orthorhombic Ge2N2O (space group Cmc2_1, no. 36), ε_biax = +1% in the (001) plane by mBJ => electron effective mass 0.37 m0
ScAl3B2N6 (space group P3m1) by PET-MAD-S 1.6 (machine-learned potential) => formation enthalpy -1.15 eV atom⁻¹
monoclinic LaMn5Al7 (space group C2, no. 5) by PBE => maximum local spin moment 2.620 μB
NiAs-type CrSb, ε_biax = +2.4% in the (10-10) plane by WC => net spin moment 1.41 μB/atom
ZrSe2, sheet, ΔL/L_0 = +6% along the in-plane direction orthogonal to a shortest lattice vector, other dimensions clamped by PBE => computed band gap 0.52 eV
rhombohedral SnAl2GeO6 (space group R3, no. 146), ε_biax = +2.4% in the (0001) plane by PBE0@PBE => computed band gap 2.94 eV
ZrTi2GeO8 (space group P2), -1.5% uniaxial strain along [010] by PBE => lattice parameter a 5.446 Å, lattice parameter b 5.338 Å, c-axis length 5.721 Å, density 4.399 g/cm^3, mean nearest-neighbour (NN) spacing 1.935 Å, shortest Zr–neighbor distance in the first coordination shell 2.045 Å
orthorhombic AlCu (space group Imma, no. 74) by PBE => V/N 13.8 Å^3/atom [experiment: AlCu (C2/m): volume 14.03 Å³/atom (diffraction)]
SbNbC2, sheet, -1.2% uniaxial strain in its plane, at right angles to a shortest lattice vector by PBEsol => electron effective mass 0.27 m0
monoclinic Zn2GeSiN4 (space group Pc, no. 7), [001] axis strained uniaxially by -1% by PBE => V/N 11.1 Å^3/atom
trigonal Zn2SSe (space group P3m1, no. 156), +1% biaxial strain in (0001), no Poisson relaxation by PBE => m_h* (harmonic average over directions) 0.315 m0, energy difference ΔE with respect to the unstrained lattice 1.980 meV/atom, avg. in-plane stress (+ = tension) 1.422 GPa
GaPSe4 (space group I-4), -2.4% biaxial strain in the (001) plane by RPBE => computed band gap 1.70 eV
cubic InN (space group F-43m, no. 216), 4.5 GPa by GFN1-xTB (tight binding) => V/N 16.5 Å^3/atom [experiment: InN (P63mc) at ambient pressure: volume 15.39 Å³/atom (diffraction)]
rhombohedral BiFe2AlO6 (space group R3, no. 146), ε_biax = -1.5% in the (0001) plane by MACE-MPA-0 (machine-learned potential) => V/N 11.3 Å^3/atom
trigonal Sc2CS (space group P3m1, no. 156), ε_biax = -0.75% in the (0001) plane by PBE => lattice parameter a 3.774 Å, c-axis length 6.449 Å, density 2.797 g/cm^3, mean nearest-neighbour (NN) spacing 2.208 Å, shortest C–neighbor distance in the first coordination shell 2.051 Å, longest C bond length in the first coordination shell 2.253 Å
monoclinic Mg10TlPb (space group C2, no. 5) by PET-MAD-S 1.6 (machine-learned potential) => formation enthalpy -0.03 eV atom⁻¹
orthorhombic KO3Cl (space group Pnma, no. 62), applied [001]–[100] shear of +6.75% by r2SCAN => mean nearest-neighbour (NN) spacing 1.748 Å, shortest Cl–neighbor distance in the first coordination shell 1.488 Å, longest Cl bond length in the first coordination shell 1.490 Å
Mg2Pb (space group Fm-3m), at 6 GPa by WC => computed band gap 0.00 eV
trigonal Pt2NiCu3 (space group P-3m1, no. 164), ε_biax = +2% in the (0001) plane by r2SCAN => mean density of states in a window of roughly ±0.2 eV centred on E_F 0.607 states/eV per atom, degree of spin polarisation around E_F -42.08 %, maximum local spin moment 1.035 μB
MgCd2SeTe2 (space group P3m1), -2.4% uniaxial strain along [1-100] by PBEsol (remark: doubtful) => static dielectric constant κ 10.3
tetragonal Al2Sn (space group I4/mmm, no. 139) by rev-vdW-DF2 (remark: doubtful: it relaxed to a cell whose proportions differ from the given one's by over 8%) => c13 43.54 GPa, c33 59.63 GPa, c44 6.41 GPa, Hill-averaged Poisson ratio 0.436, longitudinal wave velocity of the polycrystalline aggregate 3.625 km s⁻¹, isotropic aggregate V_S 1.219 km s⁻¹
tetragonal KCdSb (space group P4/nmm, no. 129), ε_biax = +3% in the (001) plane by PET-OMat-S (machine-learned potential) (remark: without LO-TO splitting) => highest optical phonon frequency at Γ 126 cm-1
cubic FeSi (space group P2_13, no. 198), in the OsSi lattice by WC => mean density of states in a window of roughly ±0.2 eV centred on E_F 0.910 states/eV per atom, degree of spin polarisation around E_F -74.90 %, maximum local spin moment 1.173 μB
tetragonal Ti3Ta2Ru4Cu (space group P4mm, no. 99), +1.6% biaxial strain in (001), no Poisson relaxation by MACE-MPA-0 (machine-learned potential) => energy difference ΔE with respect to the unstrained lattice 10.36 meV/atom, avg. in-plane stress (+ = tension) 6.587 GPa
alpha-Si3N4 by LDA (remark: doubtful: it includes the strain energy of another functional's geometry) => formation enthalpy -1.46 eV atom⁻¹ [experiment: formation enthalpy -850.9 kJ/mol (α)]
WC-type NbN (space group P-6m2, no. 187), ε_biax = +2.4% in the (10-10) plane by PBEsol => c-axis length 2.924 Å, density 8.066 g/cm^3, mean nearest-neighbour (NN) spacing 2.225 Å, shortest Nb–neighbor distance in the first coordination shell 2.225 Å, longest Nb bond length in the first coordination shell 2.254 Å, strain along the (10-10) plane normal -1.376 % [experiment: unstrained NbN (WC type, P-6m2): a = 2.95, c = 2.772 Å (N-deficient, NbN0.80-NbN0.90); unstrained NbN (phase not stated): density 8.4 g/cm³ (298 K)]
ZrNb2N3 (space group C2/m) by PBE => mean density of states in a window of roughly ±0.4 eV centred on E_F 0.416 states/eV per atom
hexagonal W3MoS8 (space group P-6m2, no. 187), [0001] axis strained uniaxially by +1.2% by PBE+D3(BJ) (remark: without LO-TO splitting) => highest optical phonon frequency at Γ 466 cm-1
monoclinic AgCrO2 (space group C2/m, no. 12), ε_biax = +0.75% in the (010) plane by SevenNet-l3i5 (machine-learned potential) => V/N 12.7 Å^3/atom [experiment: unstrained AgCrO2 (R-3m): volume 11.90 Å³/atom (diffraction)]
CdTe by PBE+D3(BJ) => V/N 34.6 Å^3/atom [experiment: volume 34.01 Å³/atom (diffraction)]
orthorhombic NiVAs2 (space group Pmn2_1, no. 31) by CHGNet 0.3.0 (machine-learned potential) (remark: doubtful: it relaxed to a cell whose proportions differ from the given one's by over 8%) => V/N 15.0 Å^3/atom
monoclinic Nb2WVO8 (space group C2/m, no. 12), ε_biax = +1.6% in the (100) plane by revPBE (remark: not the ground state) => net spin moment 0.21 μB/atom